Calculated properties

Compound; Symmetry; experiment; Functional; Volume [Å³/atom]
Co₃PtH; #221; -; DFT (PBEsol); 9.7
NaTl₂LuF₆; #225; -; DFT (r2SCAN); 16.7
LiZnP; #160; LiZnP (F-43m): volume 16.08 Å³/atom (diffraction); DFT (r2SCAN); 15.0
Ta₄Co₅Si₃; #38; -; DFT (r2SCAN); 12.6
La3B2N4; Immm; -; r2SCANh; 14.2
CuInSe₂; #92; CuInSe2 (I-42d): volume 24.24 Å³/atom (diffraction); DFT (r2SCAN); 25.9
IO₃; #2; -; r2SCAN+rVV10; 13.4
Bi2O2Te; I4/mmm; -; DFT (r2SCAN); 20.4
Na₆BiH₂Br; #123; -; r2SCAN+rVV10; 22.0
Cd3Si8P8Br6; P312; -; r2SCAN+rVV10; 24.7
Mg(ClO₄)₂·2H₂O; #12; -; r2SCAN+rVV10; 10.5
ordered Cs₁.₅Li₁.₅As; #189; -; DFT (r2SCAN); 41.7
Cs₂Rh₃Hg₂Pb₅; #189; -; DFT (r2SCAN); 31.8
K₂(NH₃)H₂; #2; -; DFT (PBE); 16.1
Cs₄CoO₂F₃; #129; -; DFT (r2SCAN); 22.6
B₇O₉F₃; #1; -; r2SCAN+rVV10; 11.5
Li₇Cu₂Si; #74; -; DFT (r2SCAN); 15.3
Li₅Ni₂NbO₈; #13; -; DFT (r2SCAN); 8.8
bcc TeF6; Im-3m; -; DFT (r2SCAN); 19.1
PdPS; #60; -; r2SCAN+rVV10; 18.1
Cs2AgBiF6; Fm-3m; -; hybrid DFT (HSE06); 21.2
CsTiBr₃; #194; volume 32.27 Å³/atom (diffraction); DFT (r2SCAN); 32.8
NiReF₆; #87; -; PBE+U; 15.2
CaNiTi2O6; R3; -; r2SCAN+U; 11.0